Formula; Symmetry; System; experiment; Theory; Remark; Result
fcc La; Fm-3m; -; volume 37.03 Å³/atom (diffraction); PBEsol; -; volume 33.4 Å³/atom
Sb2SSeI2; Pmn2_1, #31; shear strain of +3.6% between the [100] and [001] directions; -; PBE+D3(BJ); -; "energy relative to the unstrained cell 2.663 meV/atom; shear stress 0.788 GPa"
Cs2Cd2Br3F3; R-3m, #166; -; -; PBE0@PBE; -; calculated band gap 2.74 eV
Ni2PCl; P-4m2, #115; (001) in-plane biaxial strain of +3%; -; MACE-MPA-0 (machine-learned potential); without LO-TO splitting; highest zone-center phonon 357 cm-1